the holmium cobalt antimonide HoCo₂Sb₂ in I4/mmm, tetragonal was studied in PBE, where its ΔEf equals -0.35 eV per atom.
CoAuGa₂Al₂ intermetallic in R3̄m, rhombohedral was studied in PBE, where its mass density equals 7.236 g/cm³, its ⟨dNN⟩ equals 2.436 Å, its a-axis length equals 4.116 Å, its lattice parameter c equals 21.08 Å and its ⟨d⟩ from the Ga site to its 7 NNs equals 2.710 Å.
Within GFN1-xTB (tight binding), Al₃PAs₂ in Imm2, orthorhombic is found to have a lowest zone-center optical phonon frequency (negative if imaginary) of 67.99 1/cm.
A sheet of GeS (+2% biaxial strain in its plane) was studied in LAK (remark: doubtful: it relaxed to a cell whose proportions differ from the given one's by over 8%), where its E(ε) − E(0) equals 4.673 meV atom⁻¹ and its average in-plane stress (tensile positive) equals 0.846 N/m.
simple cubic Si was studied in LDA, where its near-Fermi-level density of states (DOS, window half-width ≈ 0.2 eV) equals 0.433 states/eV per atom.
Measurements on YTaO4 (P2/c) find a volume of 12.22 Å³/atom (diffraction). M'-YTaO4 in P2/c was studied in PET-OMat-S (machine-learned potential), where its V/N equals 12.6 Å^3/atom.
cubic double perovskite Ba₂YBiO₆ (at 2.5 GPa) was studied in HSE06, where its calculated band gap equals 4.05 eV.
SbAlSe₂Te in R3m, rhombohedral (on the lattice of SbScSe2Te) was studied in PBE+D3(BJ), where its Voigt–Reuss–Hill shear modulus equals 11.41 GPa, its modulus of elasticity (Hill average) equals 30.11 GPa, its elastic stiffness constant C11 equals 66.09 GPa, its elastic stiffness constant C12 equals 38.28 GPa and its elastic stiffness constant C13 equals 12.09 GPa.
ordered Cd₀.₅Zn₀.₅O in P4/mmm, tetragonal was studied in rev-vdW-DF2, where its ΔEf equals -1.08 eV per atom.
the bismuth antimonide Bi₃Sb in Pm, monoclinic was studied in r2SCAN, where its V/N equals 35.7 Å^3/atom.
Experiment gives PbCl2 (Pnma) a = 7.605 Å (compiled crystal data, on the paper's own axes). Experiment gives unstrained PbCl2 (cotunnite, Pnma) a density of 5.98 g/cm³. cotunnite (PbCl2) in Pnma (+2.25% biaxial strain in the (010) plane) was studied in r2SCAN, where its a-axis length equals 7.832 Å, its b-axis length equals 4.459 Å, its lattice parameter c equals 9.370 Å, its mass density equals 5.646 g/cm³, its ⟨dNN⟩ equals 2.848 Å and its shortest bond length from Cl to its first coordination sphere equals 2.828 Å.
Within PBEsol, ScInGa2O6 in P3m1 (-0.5% biaxial strain in the (0001) plane) is found to have an E(ε) − E(0) of 0.785 meV atom⁻¹ and an average in-plane normal stress (+ tensile, − compressive) of -1.929 GPa.
YAg₂Al₃ intermetallic in P6/mmm, hexagonal was studied in LDA, where its near-Fermi-level density of states (DOS, window half-width ≈ 0.4 eV) equals 0.403 states/eV per atom.
Within PBEsol, the titanium vanadium oxide TiVO₄ in I4̄m2, tetragonal (+1.2% biaxial strain in the (110) plane) is found to have a near-Fermi-level density of states (DOS, window half-width ≈ 0.2 eV) of 0.527 states/eV per atom, a near-EF spin polarization of 90.55 %, a largest on-site spin moment of 0.745 μ_B, an E(ε) − E(0) of 1.983 meV atom⁻¹ and an average in-plane normal stress (+ tensile, − compressive) of 2.416 GPa.
TaNb₂AsO₁₀ in P4̄, tetragonal was studied in PBE, where its calculated lowest direct bandgap equals 3.051 eV.
LiNbO2 in P63/mmc (+1% biaxial strain in the (0001) plane) was studied in PBEsol, where its calculated lowest direct bandgap equals 1.554 eV.
Pd6Ge2Si in P-6 was studied in r2SCAN, where its near-Fermi-level density of states (DOS, window half-width ≈ 0.2 eV) equals 0.208 states/eV per atom.
the lead copper nitride Pb₂CuN₂ in I4/mmm, tetragonal was studied in PBEsol (remark: doubtful), where its near-Fermi-level density of states (DOS, window half-width ≈ 0.2 eV) equals 0.323 states/eV per atom.
Within PBE, double perovskite Ba₂CaIrO₆ (+2.4% uniaxial strain along [001], other dimensions held) (remark: not the ground state; doubtful) is found to have a near-Fermi-level density of states (DOS, window half-width ≈ 0.2 eV) of 0.167 states/eV per atom and a near-EF spin polarization of 23.50 %.
Within PBE, the barium zirconium iron oxide Ba₂ZrFeO₆ in Fm3̄m, cubic (at 12 GPa) (remark: doubtful) is found to have a net spin moment of 0.20 μB per atom.
Within WC, a sheet of C (-0.8% biaxial strain in its plane) is found to have a lowest zone-center optical phonon frequency (negative if imaginary) of 875.2 1/cm.
Experiment gives MoSSe (P3m1) a highest zone-centre phonon of 442 cm⁻¹ (film, 1 layer, 10 K, Raman). Within GFN1-xTB (tight binding), MoSSe in P6̄m2, hexagonal (remark: doubtful: it relaxed to a cell whose proportions differ from the given one's by over 8%; without LO-TO splitting) is found to have a top zone-centre optical mode of 390 1/cm.
Within PBE, Cd₆S₃Se₂Te in P4/mmm, tetragonal (at 8 GPa) (remark: doubtful) is found to have a near-Fermi-level density of states (DOS, window half-width ≈ 0.4 eV) of 0.136 states/eV per atom.
ordered Ga₀.₅Al₀.₅N in P3m1, trigonal (+3% biaxial strain in the (0001) plane) was studied in PBEsol, where its direction-averaged hole mass mh (harmonic mean) equals 0.571 m_0, its E(ε) − E(0) equals 25.31 meV atom⁻¹ and its average in-plane normal stress (+ tensile, − compressive) equals 11.77 GPa.
Experimentally, TaVO5 (Pnma) has a volume of 16.19 Å³/atom (diffraction). TaVO5 in Pmn21 was studied in PBEsol+U, where its V/N equals 12.9 Å^3/atom.
tetragonal AgGaS₂ (+1% biaxial strain in the (001) plane) was studied in PET-OMat-S (machine-learned potential), where its E(ε) − E(0) equals 0.681 meV atom⁻¹ and its average in-plane normal stress (+ tensile, − compressive) equals 0.499 GPa.
HfNi5 in F-43m (-3% uniaxial strain along [110]) was studied in PBE, where its mass density equals 10.66 g/cm³, its ⟨dNN⟩ equals 2.445 Å, its shortest bond length from Ni to its first coordination sphere equals 2.273 Å, its longest Ni–neighbour distance in the first coordination sphere equals 2.914 Å and its mean strain normal to the load axis equals 0.917 %.
Within PBEsol, the magnesium zinc bismuth oxide MgZnBi₄O₁₂ in Pm, monoclinic (+1.6% biaxial strain in the (001) plane) is found to have a V/N of 13.6 Å^3/atom.
Ta₂Ga intermetallic in P6₃/mmc, hexagonal was studied in MACE-MPA-0 (machine-learned potential), where its ΔEf equals -0.13 eV per atom.
the hafnium tantalum carbide HfTaC₂ in C2/m, monoclinic (C2/m order) was studied in LDA (remark: doubtful: it includes the strain energy of another functional's geometry), where its ΔEf equals -0.87 eV per atom.
Within PBEsol, the scandium gold zirconium oxide ScAuZr₂O₆ in I4̄2m, tetragonal is found to have a V/N of 12.4 Å^3/atom.
hexagonal CsMgCl₃ in P6₃/mmc, hexagonal was studied in r2SCAN+rVV10, where its direction-averaged hole mass mh (harmonic mean) equals 1.842 m_0.